monoclinic ordered Hf0.5Ti0.5O2 (Pc)
functional: r2SCAN
formation energy: -3.63 eV/atom
experiment: HfTiO4 (orthorhombic alpha-PbO2 type, disordered, Pbcn): formation enthalpy -2034 kJ/mol (powder, 298 K, oxide-melt solution calorimetry with tabulated oxide enthalpies)

tetragonal Zr2BiKO6 (P4/mmm)
functional: r2SCAN
formation energy: -2.79 eV/atom

orthorhombic Ti3TaSi4 (Pmmm)
functional: r²SCAN+D3(BJ)
formation energy: -0.51 eV/atom

monoclinic AlInGa3N5 (Cm)
functional: PET-OMat-S (machine-learned potential)
formation energy: -0.15 eV/atom

tetragonal Sc2CaSi2 (P4mm)
functional: r2SCAN
remark: doubtful: it includes the strain energy of another functional's geometry
formation energy: -0.34 eV/atom

monoclinic ordered PtGe0.25Si0.75 (Pm)
functional: PBEsol
formation energy: -0.68 eV/atom

4H-zinc selenide (P6_3mc)
functional: PBEsol
remark: doubtful: it includes the strain energy of another functional's geometry
formation energy: -0.63 eV/atom
experiment: ZnSe (F-43m): formation enthalpy -163 kJ/mol (298 K)

TiCrO3F2 (Cmcm)
functional: PBE+U
formation energy: -2.78 eV/atom

orthorhombic AgPF4 (Cmmm)
functional: PET-MAD-S 1.6 (machine-learned potential)
formation energy: -1.58 eV/atom

hexagonal Ga2Ni3Sm (P-62m)
functional: PBE
formation energy: -0.54 eV/atom

monoclinic AlGa3N2Sb2 (Cm)
functional: PET-MAD-S 1.6 (machine-learned potential)
formation energy: -0.11 eV/atom

orthorhombic SnMn2V (Ama2)
functional: r2SCAN
remark: doubtful: it includes the strain energy of another functional's geometry
formation energy: 0.02 eV/atom

ZrSSe (P3m1)
functional: PBE+D3(BJ)
formation energy: -1.50 eV/atom

Pt2GeSi (P21)
functional: r2SCAN
remark: doubtful: it includes the strain energy of another functional's geometry
formation energy: -0.39 eV/atom

monoclinic CrLi2O3 (Cc)
functional: r2SCAN
remark: doubtful: it includes the strain energy of another functional's geometry
formation energy: -2.23 eV/atom

rhombohedral Ag2Br3 (R-3c)
functional: PET-OMAD-S (machine-learned potential)
formation energy: -0.37 eV/atom